Formula  Space group  System  Theory  Calculated E<sub>gap</sub> [eV]  lab value
K<sub>2</sub>CO<sub>3</sub>  P6<sub>3</sub>/mmc, no. 194  +3% uniaxial deformation along [0001]  HSE06@PBE  4.96  -
ordered Ta<sub>0.5</sub>Nb<sub>0.5</sub>B  Amm2, no. 38  +3% uniaxial deformation along [100]  GGA-PBEsol  0.00  -
Cd2SSe  R3m  -  GW (G0W0 from PBE)  1.44  -
Bi-Cd compound Bi<sub>2</sub>Cd  I4/mmm, no. 139  cell parameters taken from Bi<sub>2</sub>Pd  r2SCAN+rVV10  0.00  -
H4NF  P63mc  -1% biaxial strain in the (0001) plane  HSE06@PBE  8.17  -
h-TiAl<sub>2</sub>  -  +2.4% uniaxial deformation along [100]  r2SCAN+rVV10  0.00  -
ordered GeS<sub>0.25</sub>Se<sub>0.5</sub>Te<sub>0.25</sub>  Pm, no. 6  -3% axial strain along [010] at fixed cross-section  PBE0@PBE  1.31  -
ZrTiGe2Si2  P2  +0.5% biaxial strain in the (001) plane  LDA  0.00  -
rutile GeO<sub>2</sub>  -  -1% uniaxial deformation along [001]  GW (G0W0 from PBE)  3.46  unstrained GeO2 (rutile, P42/mnm): band gap = 4.68 eV
AlB2N3  P63mc  -  revPBE  3.81  -
ordered Hf<sub>0.5</sub>Zr<sub>0.5</sub>O<sub>2</sub>  P-4m2, no. 115  +1.2% shear, axes [001] and [110]  HSE06@PBE  6.30  -
Cu<sub>2</sub>CdSnO<sub>4</sub> (copper cadmium tin oxide)  C2/m, no. 12  (001) in-plane biaxial strain of -0.75%  HSEsol  1.46  -
GdH3O3  P63/m  -  GGA-PBE  3.29  -
KAgTe (potassium silver telluride)  P4/nmm, no. 129  +0.5% uniaxial deformation along [100]  HSE03  1.43  -
MgZn<sub>2</sub>O<sub>3</sub> (magnesium zinc oxide)  C2/m, no. 12  +1.6% axial strain along [100] at fixed cross-section  LDA  1.65  MgZn2O3 (alloy, P63mc): band gap = 3.99 eV (film, optical transmission)
InAgO (indium silver oxide)  P4<sub>2</sub>22, no. 93  -  GGA-PBE  0.00  -